Computed values

With r²SCAN, we obtain for magnesium cadmium mercury selenide (MgCd$_{2}$Hg$_{2}$Se$_{5}$) (R3m, No. 160) a minimum optical phonon frequency ω$_{min}$ at the Γ point (imaginary modes negative) of 17.52 cm^-1.
Calculations on sodium lithium indium oxide (Na$_{3}$Li$_{2}$InO$_{4}$) (C2, No. 5) with GAM (remark: doubtful: it includes the strain energy of another functional's geometry) yield a formation energy of -1.22 eV/atom.
Calculations on intermetallic Ta$_{2}$AuMg (P4/mmm, No. 123) (in the unit cell of Ta$_{2}$AuAl) with HSEsol yield an electronic DOS in a window of about ±0.2 eV centered on the Fermi energy of 0.448 states/eV per atom and a mean Fermi velocity ⟨v$_{F}$⟩ of 6.688 10⁵ m/s.
Calculations on YNiAs (P-6m2) with GGA-PBEsol yield a ρ(300 K) of 25.8 micro-ohm cm.
Calculations on ordered PbSe$_{0.6}$Te$_{0.4}$ (Immm, No. 71) (under 2 GPa pressure) with r²SCAN yield an a of 4.411 Å, a unit cell dimension b of 6.257 Å, a cell length c of 22.04 Å, a volumetric mass density of 8.342 g cm⁻³, an average distance from each atom to its closest neighbor of 3.078 Å and a shortest Se nearest-neighbour distance of 3.036 Å.
With MACE-MPA-0 (machine-learned potential), we obtain for intermetallic TaTi$_{2}$W$_{3}$ (P4/mmm, No. 123) an atomic volume of 16.4 Å^3/atom.
With LDA, we obtain for intermetallic Nb$_{2}$VCuAu (I4mm, No. 107) (remark: doubtful: it includes the strain energy of another functional's geometry) a mixing energy relative to Nb$_{2}$VAu$_{2}$ and Nb$_{2}$VCu$_{2}$ in the I4/mmm structure of -21.66 meV per atom.
Calculations on rubidium potassium aluminum fluoride (RbKAlF$_{5}$) (Pmmm, No. 47) with r2SCAN+D3(BJ)-ATM yield a minimum optical phonon frequency ω$_{min}$ at the Γ point (imaginary modes negative) of 74.97 cm^-1, a mean electronic dielectric constant ε$_{∞}$ of 1.849 and a static refractive index n(0) averaged over directions of 1.360.
Calculations on TiSn$_{3}$S$_{6}$Te$_{2}$ (P3m1, No. 156) (-4.5% [11$\bar{2}$0] uniaxial strain, lateral dimensions fixed) with vdW-DF-cx yield an electronic DOS in a window of about ±0.4 eV centered on the Fermi energy of 0.314 states/eV per atom.
Calculations on sodium zirconium bismuth telluride (NaZr$_{2}$BiTe$_{2}$) (R$\bar{3}$m, No. 166) (under 4.5 GPa pressure) with r²SCAN yield a minimum optical phonon frequency ω$_{min}$ at the Γ point (imaginary modes negative) of 80.75 cm^-1.
Calculations on cadmium mercury zinc sulfide (Cd$_{2}$HgZnS$_{4}$) (Pmm2, No. 25) with Stillinger-Weber (force field) yield a Debye temperature derived from elastic moduli of 276.2 K.
Calculations on ordered Hf$_{0.5}$Zr$_{0.5}$Cu$_{2}$ (F$\bar{4}$3m, No. 216) with r²SCAN yield an electronic DOS in a window of about ±0.2 eV centered on the Fermi energy of 1.048 states/eV per atom.
With HISS, we obtain for VSeBr (P21/m) (at 6 GPa) a computed bandgap of 1.09 eV.
With GGA-PBEsol, we obtain for Mn$_{2}$CdHgS$_{3}$Se (Pm, No. 6) (in the unit cell of Zn$_{2}$CdHgS$_{3}$Se) (remark: without LO-TO splitting) a highest Γ-point phonon frequency of 315 cm^-1.
With r²SCAN, we obtain for Ba2BiNbO6 (C2/m) (+1.6% uniaxial strain along [001], other dimensions held) a strain energy E$_{s}$ of 2.881 meV per atom and an applied uniaxial stress (σ > 0 for tension) of 3.607 GPa.
With GGA-PBEsol, we obtain for KInO2 (R-3m) (on the lattice of KLuO2) a static ε$_{r}$ of 11.4.
With r²SCAN, we obtain for barium bromide iodide (BaIBr) (Pnma, No. 62) a formation energy of -2.50 eV/atom.
With GGA-PBEsol, we obtain for Ge$_{2}$BiSbSe$_{5}$ (Cm, No. 8) an atomic volume of 25.8 Å^3/atom.
Calculations on CaGa2P2O7 (R32) with GGA-PBEsol yield a conduction-band effective mass of 1.07 m_e.
With r²SCAN, we obtain for Cu$_{2}$HgBrCl$_{2}$I (P1, No. 1) an atomic volume of 27.5 Å^3/atom.
With r²SCAN, we obtain for Mg$_{2}$Ge$_{2}$PAs$_{3}$ (C2, No. 5) an atomic volume of 24.0 Å^3/atom.
Calculations on Cd$_{2}$SnSiP$_{4}$ (I$\bar{4}$, No. 82) ((110)-plane biaxial strain: +2.4%) with GGA-PBEsol yield a minimum optical phonon frequency ω$_{min}$ at the Γ point (imaginary modes negative) of 61.24 cm^-1.
With GGA-PBEsol, we obtain for wolframite-type magnesium tungsten oxide (+3.38% [100]/[010] shear strain) a strain energy E$_{s}$ of 1.745 meV per atom and a stress in shear of 1.536 GPa.
Calculations on V4GePN2 (P-6m2) with GGA-PBEsol yield a second-order elastic constant C$_{33}$ of 356.8 GPa, a second-order elastic constant C$_{44}$ of 136.9 GPa, a Poisson's ratio (Voigt–Reuss–Hill average) of 0.292, a longitudinal sound speed in the polycrystalline material of 7.612 km/s, a v$_{t}$ (polycrystal) of 4.125 km/s and a Debye temperature derived from elastic moduli of 615.6 K.
Calculations on InGa3Al2P6 (C222) with GGA-PBEsol yield a minimum optical phonon frequency ω$_{min}$ at the Γ point (imaginary modes negative) of 81.36 cm^-1, a mean electronic dielectric constant ε$_{∞}$ of 9.901, an orientation-averaged phonon thermal conductivity at 300 K of 30.07 W/m·K, a Tr(κ$_{L}$)/3 at 300 K with zero isotopic mass variance of 30.47 W/m·K and a static refractive index n(0) averaged over directions of 3.147.
Calculations on hexagonal tungsten monocarbide (P$\bar{6}$m2, No. 187) (+3% biaxial strain in (11$\bar{2}$0), no Poisson relaxation) with GGA-PBEsol yield an electronic DOS in a window of about ±0.2 eV centered on the Fermi energy of 0.142 states/eV per atom, a strain energy E$_{s}$ of 56.13 meV per atom and a mean in-plane stress (negative in compression) of 27.28 GPa.
With N12, we obtain for MgZnSi$_{2}$Sb$_{3}$P (P1, No. 1) a formation energy of 0.00 eV/atom.
With PET-OMAD-S (machine-learned potential), we obtain for L12 Pd$_{3}$Pb a modulus of rigidity (Hill average) of 50.86 GPa, a Hill Young's modulus E$_{H}$ of 136.4 GPa, a second-order elastic constant C$_{11}$ of 196.6 GPa, a second-order elastic constant C$_{12}$ of 115.6 GPa, a second-order elastic constant C$_{44}$ of 59.22 GPa and a Poisson's ratio (Voigt–Reuss–Hill average) of 0.341.
With GGA-PBEsol, we obtain for KTaO3 (Pm-3m) (+2% uniaxial strain along [111]) (remark: without LO-TO splitting) a highest Γ-point phonon frequency of 532 cm^-1. Experiment gives unstrained KTaO3 (cubic perovskite, Pm-3m) a highest zone-centre phonon of 838 cm⁻¹ (295 K, infrared reflectance).
Calculations on scandium aluminum nitride (Sc$_{2}$AlN$_{3}$) (Immm, No. 71) (-1.5% strain applied along the [001] axis) with r²SCAN yield a strain energy E$_{s}$ of 3.461 meV per atom and an applied uniaxial stress (σ > 0 for tension) of -6.867 GPa.
With HSE, we obtain for ZnGa2GeN4 (I-42m) (+1.5% biaxial strain in the (001) plane) a computed bandgap of 2.83 eV. In experiments on unstrained ZnGa2GeN4 (alloy, P63mc), the band gap is 3.02 eV.
With GGA-PBEsol, we obtain for intermetallic MgZnAl (F$\bar{4}$3m, No. 216) a formation energy of 0.02 eV/atom.